DFT results

Q: What does HSE give for Hf2ZrPb3 (space group Cmmm, No. 65)?
A: The density of states within about 0.2 eV of the Fermi level is 0.299 states/eV per atom, the shear modulus (Hill average) is 40.33 GPa, the Young's modulus (Hill average) is 106.1 GPa, the Poisson's ratio (Hill average) is 0.316, the longitudinal speed of sound in a polycrystal is 3.451 km/s and the transverse speed of sound in a polycrystal is 1.791 km/s.

Q: What does DFT-LDA give for TiNbC2 (space group P-6m2, No. 187) (remark: without LO-TO splitting)?
A: The top optical phonon is 683 cm-1.

Q: What does r²SCAN+SOC give for Rh2PtCuAl4 (space group C222, No. 21)?
A: The energy of formation is -0.89 eV/atom.

Task: estimate the rVV10 result for AlClIBr (space group P1).
Answer: volume 29.1 Å³/atom

Q: What does GGA-PBEsol give for MgPbP2O8 (space group C2/m)?
A: The volume is 12.0 Å³/atom.

Task: estimate the r²SCAN result for Ba2SnGeO6 (space group P21).
Answer: mean electron mass 0.45 m_e

Task: estimate the HISS result for Au2HgGeTe4 (space group I-42m).
Answer: volume 31.0 Å³/atom

Q: What does SevenNet-l3i5 (machine-learned potential) give for TiNbRh4Al2 (space group Pmm2, No. 25)?
A: The lowest optical phonon at the zone centre (negative if imaginary) is 54.48 cm⁻¹.

Q: What does rev-vdW-DF2+U give for Gd2In2Se5S (space group Cm, No. 8)?
A: The net moment is 1.40 μB/atom.

Q: What does r²SCAN give for Cd5ZnSeS3Te2 (space group Cm)?
A: The energy of formation is -0.71 eV/atom.

Task: estimate the sX-LDA result for CdZn3O4 (space group Pmm2, No. 25).
Answer: calculated band gap 1.96 eV
Experimentally, CdZn3O4 (alloy, P63mc) has a band gap of 2.46 eV (film, near-band-edge luminescence).

Task: estimate the rVV10 result for Sr2SnI6 (space group C2/m, No. 12) (+3% biaxial strain in the (001) plane, other dimensions held).
Answer: energy relative to the unstrained cell 7.738 meV/atom and mean in-plane stress, positive in tension 0.854 GPa

Q: What does GGA-PBEsol give for MgScAg4 (space group F-43m)?
A: The volume is 18.7 Å³/atom.

Task: estimate the vdW-DF-cx result for Nb3Cu2Al (space group P4/mmm, No. 123).
Answer: density of states within about 0.2 eV of the Fermi level 0.658 states/eV per atom

Q: What does r²SCAN give for Ga2NP (space group R3m, No. 160) (-1% uniaxial strain along [1-100])?
A: The volume is 15.5 Å³/atom.

Q: What does r²SCAN give for WNi8 (space group I4/mmm)?
A: The lowest optical phonon at the zone centre (negative if imaginary) is 149.1 cm⁻¹.